r²SCAN with the gap of HSE06, with independent particles predicts that trigonal SrMg2As2 [P-3m1] has a highest principal refractive index at 1550 nm of 2.82.
r²SCAN gives orthorhombic Hf3SnC [Cmcm] a depth of absorption at 30.4 nm by TDDFT of 7.0 nm, a depth of absorption at 58.4 nm by TDDFT of 25.0 nm, a reflectance at 30.4 nm by TDDFT of 2.95 % and a reflectance at 58.4 nm by TDDFT of 4.4 %.
HSE06 with independent particles predicts that rhombohedral molybdenum(III) fluoride [R-3c] has a Abbe number on HSE06's bands of 37.7, an electronic permittivity by independent particles on HSE06's bands of 2.58 and an absorption coefficient at 193 nm on HSE06's bands of 6.374 per μm.
r²SCAN+DMFT at 600 K with J = 1.2 eV and a fixed double counting, paramagnetic, from the conductivity under 0.5 eV gives orthorhombic Mn2CoB2 [Cmmm] (j: 1.2, double counting: fixed, bands: r2scan, kelvin: 600, wavelength: 5000) a plasma energy of the conductivity under 0.5 eV by DMFT of 3.69 eV.
r²SCAN, from the Fermi surface gives tetragonal Ti3NiZn2 [P4mm] a mean plasma frequency of 2.27 eV.
r²SCAN, at 300 K with vibrations predicts that GaTi3N2 [P63/mmc] has a volume at 300 K with vibrations by r2SCAN of 11.88 Å³ per atom.
Measurements on CdIn2Te4 (I-4) find a band gap of 1.2 eV (295 K, photocurrent spectroscopy). HSE06 with spin-orbit coupling predicts that defect chalcopyrite cadmium indium telluride has a calculated band gap of 1.36 eV.
r²SCAN, with independent particles gives tetragonal Sc4Ag3Zn [P4/mmm] (gap: HSE06) a thickness for an optical density of 3 at 193 nm of 45 nm, a film's refractive index n at 193 nm of 1.89 and a film's extinction coefficient k at 193 nm of 2.35.
HSE06 predicts that sulvanite-type copper niobium selenide (temperature: 300) has a lattice thermal conductivity along c at 300 K by the Boltzmann equation in HSE06 of 4.51 W/(m K).
r²SCAN+rVV10 gives monoclinic Ca3Si2P4 [P2_1/c] a volume of 21.6 Å³/atom.
HSE06 gives tetragonal Cs2SbBr5 [I4mm] a calculated band gap of 3.31 eV.
r²SCAN predicts that Bi5In2O12 [C2/m] (remark: the magnetic order is undecided) has a net magnetic moment of 0.05 μB/atom.
r²SCAN predicts that tetragonal Sc3VO [P4/mmm] has a mean ε2 of the transitions between bands from 800 to 2500 nm of 21.2, a mean absorption of a small sphere in water from 700 to 1350 nm of 5.8 μm² per μm³ and a mean absorption of a small sphere in water from 400 to 700 nm of 17.1 μm² per μm³.
r²SCAN gives monoclinic BaAs3 [C2/m] a highest vibration at Γ, without the longitudinal shift of 251 cm⁻¹, a lowest optical vibration of 43 cm⁻¹ and a frequency of Ba in step with its own copies of 86.1 cm⁻¹.
r²SCAN, at 300 K with vibrations gives triclinic Cs2Li2SiO4 [P-1] a volume at 300 K with vibrations by r2SCAN of 16.31 Å³ per atom.
HSE06 with independent particles, at long wavelengths gives tetragonal CaCu2O4 [I4_1/a] a long-wave birefringence by independent particles on HSE06's bands of 0.465 and a long-wave refractive index by independent particles on HSE06's bands of 2.42.